Ga₂NP (space group R3m, #160), external pressure of 9 GPa | PBE | volume: 15 Å³ per atom
NbRu₂Ti (space group P4/mmm, #123) | PBE | volume: 15 Å³ per atom
InN₅Sc₄ (space group R3̄m, #166), uniaxially strained by -0.75% along [112̄0] | PET-MAD-S 1.6 (machine-learned potential) | volume: 11 Å³ per atom
CoMn₂NiSb₂ (space group R3m, #160) | PBEsol | volume: 16 Å³ per atom
B2 RuZr (space group Pm3̄m, #221), biaxially strained by -1.2% in the (001) plane | PET-OMAD-S (machine-learned potential) | volume: 17 Å³ per atom; vs measured: unstrained RuZr (Pm-3m): volume 17.16 Å³/atom (diffraction)
ε-indium monoselenide (space group P6̄m2, #187), biaxially strained by -1% in the (0001) plane | PET-OMAD-S+D3(BJ) (machine-learned potential) | volume: 27 Å³ per atom
Y4PSe3 (space group Pm-3m) | PET-MAD-S 1.6 (machine-learned potential) | volume: 24 Å³ per atom
Ge₂NbO₆Zr (space group Pmm2, #25) | MACE-MPA-0 (machine-learned potential) | volume: 14 Å³ per atom
O₆ScY₃ (space group R3, #146) | PBEsol | volume: 14 Å³ per atom
GeSn (space group P3m1, #156), uniaxially strained by -1.2% along [0001] | GFN1-xTB (tight binding) | volume: 28 Å³ per atom
Hg₂PbS₄Sn (space group Cmmm, #65) | r2SCAN | volume: 23 Å³ per atom
N₃Ta₂ (space group P3̄m1, #164) | PET-OMat-S (machine-learned potential) | volume: 11 Å³ per atom
chernovite (yttrium arsenate) | r2SCAN | volume: 13 Å³ per atom; vs measured: volume 12.40 Å³/atom (diffraction)
Ta3Li (space group Pm-3n) | optB86b-vdW | volume: 17 Å³ per atom
CaPb₂Sb₂ (space group I4/mmm, #139), external pressure of 4 GPa | PET-OMat-S (machine-learned potential) | volume: 30 Å³ per atom
Br₂Cl₄K₂Os (space group Imm2, #44) | MACE-MPA-0 (machine-learned potential) | volume: 30 Å³ per atom